Computed values

[PBE] AuLa (Cmcm): volume = 27.9 A^3/atom
[PBE] NbZrHf2O8 (Pmm2): volume = 11.2 A^3/atom
[PET-MAD-S 1.6 (machine-learned potential)] PdPtK4F12 (R-3m): volume = 15.4 A^3/atom
[PBE] ordered Ge0.5Si0.5S2 (I-4), -1.5% uniaxial strain along [001]: volume = 24.2 A^3/atom
[PET-OMat-S (machine-learned potential)] Mg3P2 (P-3m1), +1% biaxial strain in the (0001) plane: volume = 19.9 A^3/atom [experiment: unstrained Mg3P2 (Pn-3m): volume = 20.75 Å³/atom (diffraction)]
[MACE-MPA-0 (machine-learned potential)] Mn3CrO8 (C2/m), +1.6% uniaxial strain along [001]: volume = 9.8 A^3/atom
[optB88-vdW] As3GaN4 (P3m1): volume = 16.3 A^3/atom
[SevenNet-l3i5 (machine-learned potential)] Ti2NbHfO8 (Cm), +0.75% biaxial strain in the (001) plane: volume = 13.6 A^3/atom
[SevenNet-0 (machine-learned potential)] In3P2As (P3m1), +1% biaxial strain in the (0001) plane: volume = 27.6 A^3/atom
[PBEsol+D3(BJ)] KCd4P3 (R-3m), +1.5% biaxial strain in the (0001) plane: volume = 22.9 A^3/atom [experiment: unstrained KCd4P3 (R-3m): volume = 24.20 Å³/atom (200 K, diffraction)]
[PBE] CoNi2Si6 (I4/mmm): volume = 13.1 A^3/atom
[PBE] SnSi3O8 (C2): volume = 16.2 A^3/atom
[vdW-DF-C09] Ga2Se3 (R-3m): volume = 21.7 A^3/atom [experiment: Ga2Se3 (Cc): volume = 24.56 Å³/atom (diffraction)]
[SevenNet-l3i5 (machine-learned potential)] GaSr3 (Fm-3m): volume = 37.4 A^3/atom
[SevenNet-0 (machine-learned potential)] PdPtGeSi (Pmc21): volume = 16.0 A^3/atom
[PBEsol] NiRu2 (C2/m), -1.5% biaxial strain in the (001) plane: volume = 12.3 A^3/atom
[SevenNet-0 (machine-learned potential)] Al2YLaO6 (R32), -1% biaxial strain in the (0001) plane: volume = 10.7 A^3/atom
[MACE-MPA-0 (machine-learned potential)] Al2TaNbO8 (Cm), +1% biaxial strain in the (010) plane: volume = 12.4 A^3/atom
[LDA] CuSe (F-43m): volume = 19.0 A^3/atom [experiment: CuSe (P63/mmc): volume = 19.31 Å³/atom (diffraction)]
[PBE+D3(BJ)] BiSeBr (Pnma), -1.6% uniaxial strain along [100]: volume = 29.2 A^3/atom
[CHGNet 0.3.0 (machine-learned potential)] LaB6 (Pm-3m): volume = 10.3 A^3/atom [experiment: volume = 10.26 Å³/atom (diffraction)]
[PBEsol] Ti2W3 (I4/mmm): volume = 15.8 A^3/atom
[GFN1-xTB (tight binding)] InGa3Al2P6 (Pm), +0.5% uniaxial strain along [010]: volume = 22.6 A^3/atom
[LDA] Al2AsBi (P3m1): volume = 26.3 A^3/atom
[PBE] ordered Sn0.5Si0.5O2 (F-43m) (remark: doubtful): volume = 22.9 A^3/atom
[SevenNet-l3i5 (machine-learned potential)] AlInPSb (P-4m2), -1% uniaxial strain along [100]: volume = 28.1 A^3/atom
[PBEsol] Re2TaTi (Pmmm): volume = 15.3 A^3/atom
[LDA] In8NAs4Sb3 (P3m1): volume = 28.2 A^3/atom
[PET-OMat-S (machine-learned potential)] ZrGeSi (C2/c): volume = 17.6 A^3/atom
[MACE-MPA-0 (machine-learned potential)] Pb3Zr2O7 (I4/mmm): volume = 15.7 A^3/atom
[PBE] Sn3HfO8 (P2): volume = 12.5 A^3/atom
[MACE-MPA-0+D3(BJ) (machine-learned potential)] ordered Ga0.5Al0.5N (Cm): volume = 10.9 A^3/atom